First-principles data

With r2SCAN meta-GGA, we obtain for CsRbK₂Cd₄As₄ (C2/m) (+1.2% strain applied along the [001] axis) a volume of 32.0 Å³/atom.
Calculations on 1T-TiS₂ (+1% strain applied along the [112̄0] axis) with HSE06+D3(BJ) yield a volume of 18.0 Å³/atom. Experimentally, unstrained TiS2 (P-3m1) has a volume of 18.96 Å³/atom (diffraction).